DFT results

- Ru7Ir (Fm-3m, cubic): PBEsol cell volume per atom 13.4 A^3/atom
- ordered Mg0.5Cd0.5Se (P-3m1, trigonal): PBEsol incompressibility 67 GPa
- CoMo7 (R-3m, rhombohedral): LDA (remark: not the ground state) magnetization M 0.21 μB per atom
- TaMnCoAl (F-43m), +0.8% biaxial strain in the (110) plane: r2SCAN cell volume per atom 13.0 A^3/atom
- PtCo2 (C2/m, monoclinic), spins ferromagnetic: LDA density of electronic states g(E) within roughly 0.4 eV on either side of the Fermi level 1.252 states/eV per atom, spin polarization around the Fermi energy -42.93 %, largest local magnetic moment (spin contribution) 1.665 μ_B
- stannite-type CZGSe, +2% biaxial strain in the (100) plane: OFR2 cell volume per atom 21.7 A^3/atom; vs experimental value: unstrained Cu2ZnGeSe4 (I-42m): volume 21.73 Å³/atom (diffraction)
- Ir3Co4Ru (Pmmm, orthorhombic): MACE-MPA-0 (machine-learned potential) cell volume per atom 12.7 A^3/atom
- CuZnGa2In2O8 (Pm, monoclinic), -2% uniaxial strain along [010]: r2SCAN maximum first-shell bond length around oxygen 2.217 Å, ⟨ε_⊥⟩ 0.763 %
- ordered HgMnS0.5Te1.5 (Pmmm, orthorhombic): PBEsol formation energy per atom 0.02 eV atom⁻¹
- LiNaGeTeO6 (R3, rhombohedral), +2% biaxial strain in the (0001) plane, other dimensions held: PBEsol m_h* (harmonic average over directions) 4.487 m0, strain energy 8.649 meV atom⁻¹, mean biaxial stress (tension positive) 6.131 GPa
- C5H7N11O6 (P-1, triclinic), at 0.5 GPa: TM (remark: doubtful) m_e* 3.87 m0
- TlCsSe (P4/nmm, tetragonal): HSE06 theoretical E_g (direct) 1.595 eV, optical transition energy (median) 4.529 eV
- Zn2ScSbO6 (R3, rhombohedral): optB88-vdW theoretical VBM–CBM gap 2.21 eV
- ordered Ti0.5Zr0.5O2 (C2/m, monoclinic): r2SCAN cell volume per atom 13.4 A^3/atom
- CsSbN2 (Fd-3m, cubic), at 4 GPa: r2SCAN theoretical E_g (direct) 1.003 eV
- ordered Sn0.5Si1.5O3 (R-3, rhombohedral): HSE06 (remark: doubtful: it includes the strain energy of another functional's geometry) energy difference ΔE with respect to the R3 arrangement having 46% dissimilar-atom pairs 31.39 meV atom⁻¹
- L12 Cu3Pt, -1% biaxial strain in the (110) plane: TM (remark: doubtful) average v_F 5.127 10⁵ m/s
- SrSnS2 (Pmc21): HSE06 (remark: doubtful: it includes the strain energy of another functional's geometry) energy relative to the Amm2 phase -24.52 meV atom⁻¹
- Ag2Cd2Pt (Cm, monoclinic): AM05 (remark: doubtful: it includes the strain energy of another functional's geometry) formation energy per atom -0.12 eV atom⁻¹
- post-perovskite magnesium metagermanate (Cmcm, orthorhombic), +1% biaxial strain in the (001) plane, other dimensions held: optB88-vdW theoretical VBM–CBM gap 2.58 eV; vs experimental value: unstrained MgGeO3 (Pbca): optical gap 5.68 eV (polycrystal, 295 K, diffuse reflectance)
- orthorhombic KCNS: PBEsol a 6.661 Å, lattice constant b 6.570 Å, c 7.494 Å, ρ 1.968 g/cc, mean nearest-neighbor separation 1.734 Å; vs experimental value: a = 6.66, b = 6.635, c = 7.58 Å (diffraction, on the paper's own axes), density 1.88 g/cm³ (298 K)
- SnMgNa2SSe3 (Cm, monoclinic): PBEsol (remark: without LO-TO splitting) maximum zone-center phonon frequency (no LO-TO splitting) 323 cm-1
- Sr2SH2 (P-3m1, trigonal), +6.75% shear strain between [1-100] and [0001]: HSE06 strong-absorption edge at α = 10 × 10⁴ cm⁻¹ 4.284 eV, R at 589 nm 10.98 %, refractive index at a wavelength of 589 nm 1.991, imaginary refractive index (589 nm) 0.000, refractive index at a wavelength of 193 nm 2.387, imaginary refractive index (193 nm) 0.869
- Al2Cr3B2 (Cmmm, orthorhombic): PBEsol (remark: not the ground state) a 2.909 Å, lattice constant b 17.21 Å, c 2.912 Å, ρ 5.277 g/cc, mean nearest-neighbor separation 2.132 Å
- SrLaPt2P2 (P-3m1), -2% biaxial strain in the (0001) plane: MS-PBEl density of electronic states g(E) within roughly 0.2 eV on either side of the Fermi level 0.290 states/eV per atom, strain energy 15.23 meV atom⁻¹, mean biaxial stress (tension positive) -5.591 GPa
- B2Al4N5As (P3m1, trigonal): PET-OMat-S (machine-learned potential) arithmetic mean of the Voigt and Reuss shear moduli 37.03 GPa, Hill-averaged Young's modulus 96.03 GPa, elastic tensor component C11 283.6 GPa, elastic tensor component C12 132.5 GPa, elastic tensor component C13 8.03 GPa, elastic tensor component C33 67.71 GPa
- Si2H2Cl4 (P2_1/c, monoclinic): GW (G0W0@r²SCAN) theoretical E_g (direct) 7.400 eV
- In6O (R-3m, rhombohedral): PBEsol (remark: without LO-TO splitting) maximum zone-center phonon frequency (no LO-TO splitting) 490 cm-1
- Cu4AgCo3 (P2/m, monoclinic): r2SCAN density of electronic states g(E) within roughly 0.2 eV on either side of the Fermi level 0.533 states/eV per atom, spin polarization around the Fermi energy -50.55 %, largest local magnetic moment (spin contribution) 1.900 μ_B
- tetrachlorosilane (SiCl4) (I-43m, cubic), on the lattice of SiBr4: rev-vdW-DF2 optical transition energy (median) 10.10 eV
- PbCd2 (Fm-3m, cubic): WC+SOC theoretical VBM–CBM gap 0.00 eV
- D019 Fe3Ge (P6_3/mmc, hexagonal), spins up-up-down-down: mBEEF density of electronic states g(E) within roughly 0.4 eV on either side of the Fermi level 0.692 states/eV per atom, largest local magnetic moment (spin contribution) 2.503 μ_B; vs experimental value: Fe3Ge (hexagonal kagome, Mn3Sn type, P63/mmc): ordered moment 2 μB (for Fe)